Calculated properties

compound; symmetry; functional; result; experimental value
Rb2AgNbO4; I-42m; r²SCAN; average volume per atom 20.6 A^3/atom; -
BaPtGe; P213; PET-MAD-S 1.6 (machine-learned potential); average volume per atom 26.3 A^3/atom; volume = 25.59 Å³/atom (diffraction)
W6CoPtNi4; Amm2; GGA-PBEsol; computed energy gap 0.00 eV; -
NbHfBaNaO₆; F4̄3m, cubic; SevenNet-l3i5+D3(BJ) (machine-learned potential); average volume per atom 13.7 A^3/atom; -